Simulation summary

DFT (PBE) run on aluminium nitride (remark: doubtful: it includes the strain energy of another functional's geometry) finished: formation energy = -1.34 eV per atom; vs experiment: formation enthalpy -318 kJ/mol (298.15 K)
DFT (PBEsol) run on ordered Mg₀.₅Cd₀.₂₅Zn₀.₂₅O [Pm], -1% biaxial strain in the (001) plane, indexed on the ordered cell finished: a = 5.273 Å, unit-cell edge length b = 3.291 Å, cell parameter along the c axis = 5.882 Å
revPBE run on AuGa, (001) thin film, thickness ~10 Å, Zn replacing the outermost Ga atoms (remark: doubtful) finished: electronic DOS in a window of about ±0.2 eV centered on the Fermi energy = 0.336 states/eV per atom
r²SCAN+SOC run on CaZrSi₂, (010) thin film, ca. 8 Å thick, in the ordered crystal's own setting finished: E_vac − E_F = 3.67 eV
PW91 run on ordered TiSi₀.₅Ge₀.₅ (010) [C2/m], t_film = 7.3 Å finished: E_vac − E_F = 4.02 eV
DFT (PBEsol) run on IrAl, (110) film, about 11 Å thick, with Pt for the outermost Al finished: E_vac − E_F = 5.73 eV
HSE06 hybrid DFT run on KMgAs [P4/nmm] finished: theoretical band-gap energy = 2.03 eV
SevenNet-l3i5 (machine-learned potential) run on Ge₃SSeTe [Cm], phosphorus substituting for selenium, 1 of 4 replaced finished: energy of substitution = 0.76 eV
DFT (PBEsol) run on NiAuSn₆Bi₂ [C2] finished: electronic DOS in a window of about ±0.4 eV centered on the Fermi energy = 0.464 states/eV per atom
r2SCAN meta-GGA run on Ge5S7Se3 [P3m1] finished: electronic DOS in a window of about ±0.4 eV centered on the Fermi energy = 0.121 states/eV per atom
PBE+D3(BJ) run on zirconium triselenide [P2₁/m], 2D sheet, 2-layer stack finished: E_vac − E_F = 5.15 eV
DFT (PBE) run on Ba₂SnPbHf₄O₁₂ [Pmm2] (remark: doubtful) finished: orientationally averaged effective hole mass (harmonic average) = 2.381 m0
DFT (PBEsol) run on α-quartz germanium(IV) oxide finished: static dielectric constant ε_0 = 6.4; vs experiment: GeO2 (P42/mnm): static permittivity 14.5 (single crystal, in the basal plane, infrared reflectance)
DFT-LDA run on In₂AlAs₃ [Imm2] finished: theoretical lowest direct band-gap energy E_dir = 0.216 eV
MACE-MPA-0+D3(BJ) (machine-learned potential) run on CdBiO2Br [P21/m] finished: isotropic shear modulus μ (Hill approximation) = 18.67 GPa, Hill-averaged Young's modulus = 49.44 GPa, ν (Hill average) = 0.324, longitudinal wave velocity of the polycrystalline aggregate = 3.162 km/s, shear sound speed (polycrystalline) = 1.614 km/s, Debye temperature from elastic constants = 198.1 K
B3LYP run on HfTi₂GeO₈ [P2/m], neutral oxygen monovacancy (next to 1 Hf and 2 Ti), 24-atom supercell finished: theoretical widest gap in the density of states around E_F = 1.953 eV, theoretical energy gap between occupied and unoccupied states = 1.554 eV, total magnetic moment per cell = 0.000 μ_B, largest single-site spin moment (m_max) = 0.448 μ_B
DFT (PBE) run on Fe₂CoNi [I4/mmm] finished: formation energy = -0.02 eV per atom
r2SCAN meta-GGA run on GeCrTe₃ [R3̄] finished: largest single-site spin moment (m_max) = 3.300 μ_B; vs experiment: ordered moment 3 μB (layered van der Waals crystal, ferromagnetic, single crystal, for Cr, 10 K, magnetization)
DFT (PBEsol) run on CoCu (101̄0) [P3̄m1], t_film = 8.6 Å finished: mean nearest-neighbor separation = 2.415 Å, vertical distance between the film's topmost and bottommost nuclei = 7.084 Å, shortest nearest-neighbor distance = 2.350 Å
PBE+D3(BJ) run on VNbS₄ [Pm], 2D sheet, number of layers: 1 finished: net spin moment = 0.28 μ_B/atom
r²SCAN+rVV10 run on δ-TiH2 [Fm-3m], neutral H vacancy, 48-atom cell finished: electronic DOS in a window of about ±0.4 eV centered on the Fermi energy = 0.459 states/eV per atom
r2SCAN meta-GGA run on GaAl₂P₂As (010) [Imm2], t_film = 3.9 Å finished: theoretical band-gap energy = 2.38 eV
DFT (PBE) run on BaSiN₂ (001) [Cmce], t_film = 11.5 Å finished: surface formation energy = 1.25 J m⁻²
HSE06@PBE run on zinc monoselenide (110), t_film = 6.1 Å finished: theoretical lowest direct band-gap energy E_dir = 2.827 eV; vs experiment: bulk ZnSe (F-43m): band gap 2.82 eV
HSEsol run on GeAsSe [Pnna], 2D sheet, 2-layer stack finished: ionization potential (IP) = 6.21 eV
DFT (PBEsol) run on KSn₂AsBr₂ [P6̄m2] finished: a = 4.174 Å, cell parameter along the c axis = 11.97 Å, ρ = 4.702 g/cc, mean nearest-neighbor separation = 3.069 Å, shortest nearest-neighbor distance = 2.936 Å
optB88-vdW run on Hf2TiC3 [P-3m1], Zr substituting for Ti, 1 in 4 finished: electronic DOS in a window of about ±0.4 eV centered on the Fermi energy = 0.149 states/eV per atom
r2SCAN meta-GGA run on A15 Mo₃Os, neutral molybdenum monovacancy, 32-atom supercell finished: mean radial shift ⟨Δr⟩ of the defect's first neighbours (negative if inward) = -0.052 Å, largest host-atom relaxation distance = 0.144 Å
SevenNet-0+D3(BJ) (machine-learned potential) run on MgZn₄CdO₆ [C2] finished: isotropic shear modulus μ (Hill approximation) = 33.13 GPa, Hill-averaged Young's modulus = 91.39 GPa, highest Γ-point phonon frequency of the simulation cell = 533.6 cm⁻¹, energy of mixing ΔE_mix (reference states: MgZn₅O₆ and MgCd₅O₆, both in space group C2) = 7.223 meV atom⁻¹
rev-vdW-DF2 run on AlBCO [P3m1], 2D sheet, 3-layer stack (remark: doubtful) finished: ionization potential (IP) = 3.34 eV
r2SCAN meta-GGA run on AlB2-type TiB2 [P6/mmm], neutral H interstitial, 24-atom cell, Ti-rich finished: formation energy = 1.59 eV
GFN1-xTB (tight binding) run on Ge₄Si₃ [Cm], neutral germanium on the silicon site (site 6 of 6), 42-atom supercell finished: theoretical energy gap between occupied and unoccupied states = 0.097 eV